Computed values

crystal & space group & system & method & remark & result & measured \\
\hline
LuNi2B2C & I4/mmm & +1.5% uniaxial strain along [110] & MACE-MPA-0 (machine-learned potential) & - & strain-induced change in total energy 2.021 meV atom⁻¹; σ (uniaxial, tension positive) 4.008 GPa & - \\
Al₂RuLa₃O₉ & Cmmm, No. 65 & - & r2SCAN+rVV10 & - & net magnetic moment μ 0.03 μB per atom & - \\
HfGe₃O₈ & Cmmm, No. 65 & (001) in-plane biaxial strain of -2.4% & DFT-PBEsol & - & computed minimum direct band gap 2.095 eV & - \\
wurtzite GaAs & P63mc & - & DFT-PBEsol & - & θD from the mean sound velocity 325.9 K & GaAs (zincblende, F-43m): Debye temperature = 355 K \\
GeSb₂Te₄ & I4̄m2, No. 119 & - & rev-vdW-DF2 & - & formation energy 0.00 eV per atom & GeSb2Te4 (layered tetradymite-like, R-3m): formation enthalpy = -79.14 kJ/mol (298 K, silver-saturated, extrapolated from 455-505 K, EMF of galvanic cells) \\
L12 MgAg3 & Pm-3m & +1% biaxial strain in the (001) plane & EAM (force field) & without LO-TO splitting & top zone-centre optical mode 277 cm^-1 & - \\
cubic MnRbF₃ & - & (001) in-plane biaxial strain of +2% & DFT-PBEsol & - & computed E_gap 2.53 eV & - \\
PtVS₄ & P2/m, No. 10 & - & DFT (LDA) & doubtful: it includes the strain energy of another functional's geometry & formation energy -0.65 eV per atom & - \\
In₄P₂AsSb & Cm, No. 8 & - & SCAN & doubtful: it includes the strain energy of another functional's geometry & formation energy -0.26 eV per atom & - \\
half-Heusler FeTaSb & - & - & DFT (LDA) & - & formation energy -0.40 eV per atom & - \\
NbLa₃O₇ & Cmcm, No. 63 & uniaxial strain ε = -3% along [100] & DFT-PBE & - & unit-cell edge length a 10.86 Å; lattice parameter b 7.724 Å; unit-cell parameter c 7.906 Å; mass per unit volume 6.228 g/cm3; average nearest-neighbour interatomic distance 2.163 Å; d_min(La–first shell) 2.340 Å & NbLa3O7 (Cmcm): a = 11.176, b = 7.639, c = 7.761 Å (polycrystal, X-ray diffraction, on the paper's own axes) \\
Al₄PAsSb₂ & P1, No. 1 & - & DFT (LDA) & - & CBM effective mass 0.14 m_e & - \\
La2NiSnO6 & P4/mmm & at 6 GPa & DFT-PBE & - & net magnetic moment μ 0.11 μB per atom & - \\
NiPtMn₂ & Pmmm, No. 47 & - & DFT (LDA) & doubtful & frequency of the lowest Γ-point optical mode (negative values denote imaginary frequencies) 122.4 cm^-1 & - \\
Cu2Se & R-3m & on the lattice of Cu2S & GW (G0W0 from PBE) & - & computed E_gap 0.21 eV & unstrained Cu2Se (phase not stated): band gap = 1.2 eV \\
VTaO₅ & Pm, No. 6 & - & DFT-r2SCAN & - & harmonic mean of the directional hole effective masses 1.923 m_e & - \\
Bi₂LaO₄Cl & P4/mmm, No. 123 & sheared by +0.75% between the [110] and [001] axes & DFT-r2SCAN & without LO-TO splitting & top zone-centre optical mode 517 cm^-1 & - \\
AlSc2N3 & I4/mmm & - & DFT-PBE & - & compression modulus 202 GPa & - \\
NiMoSi & F4̄3m, No. 216 & - & revPBE & - & electronic density of states near the Fermi level (within about 0.2 eV) 0.992 states/eV per atom; mean Fermi velocity ⟨vF⟩ 2.086 10⁵ m/s; spin polarisation near the Fermi level 21.51 %; maximum site-projected spin moment 0.857 μB & - \\
Hg₃CdSTe₃ & Pmm2, No. 25 & - & DFT-PBE & without LO-TO splitting & top zone-centre optical mode 214 cm^-1 & - \\
Mn₄ZrCaSi₄ & C2/m, No. 12 & - & DFT-PBEsol & - & mass per unit volume 5.248 g/cm3; average nearest-neighbour interatomic distance 2.425 Å; unit-cell edge length a 10.88 Å; lattice parameter b 3.816 Å; unit-cell parameter c 7.517 Å; interaxial angle β in the conventional cell 110.1 ° & - \\
BaSnTi2O6 & P4/mmm & - & SevenNet-l3i5 (machine-learned potential) & - & formation energy -2.63 eV per atom & - \\
ordered Sn₃P₀.₅As₁.₅ & R3̄m, No. 166 & - & DFT-r2SCAN & doubtful & electronic density of states near the Fermi level (within about 0.2 eV) 0.254 states/eV per atom & - \\
SnIn₃Pd₈ & P6̄m2, No. 187 & at a pressure of 8 GPa & SCAN & - & computed E_gap 0.00 eV & - \\